Compound, Symmetry, Case, Method, Remark, Volume per atom [A^3/atom], lab value
GeBiSbS4, R3m, -, LDA, -, 22, -
chalcopyrite ZnGeP2, I-42d, -, PET-MAD-S 1.6 (machine-learned potential), -, 20, volume 20.05 Å³/atom (diffraction)
ZnSiSb2, P3m1, +1.2% uniaxial strain along [0001], PBE, -, 29, -
ZrTi2N3, P-3m1, -, SCAN, -, 10, -
t-ZrO2, -, +2% uniaxial strain along [110], rigid-ion Morse (force field), doubtful, 11, unstrained ZrO2 (P42/nmc): volume 11.13 Å³/atom (diffraction)
ordered SnS1.75Se0.25, P3m1, +1.5% uniaxial strain along [0001], PET-OMat-S+D3(BJ) (machine-learned potential), -, 23, -
HfVN2, P-6m2, -, PET-OMat-S (machine-learned potential), -, 12, -
BaMn2Bi2, I4/mmm, -, PBEsol, -, 27, -
Hg2MgZnS4, P3m1, P3m1 order with 40% unlike pairs, PET-MAD-S 1.6+D3(BJ) (machine-learned potential), -, 23, -
LiZn4PBi2, P4/mmm, -, WC, -, 26, -
ZrTi3Si3Ge, Pm, +1.5% biaxial strain in the (010) plane, PBE, -, 16, -
CoNiSi4, R-3m, +1.5% uniaxial strain along [0001], LDA, -, 12, -
Au2CdMnCl6, R3, -, MACE-MPA-0 (machine-learned potential), doubtful: it relaxed to a cell whose proportions differ from the given one's by over 8%, 29, -
Co6GeSi5, Pmm2, -, PBEsol, -, 11, -
SrMg2As2, P-3m1, -, SCAN, -, 25, -
GeSb2Se4, I-4m2, at 4 GPa, LDA, -, 23, -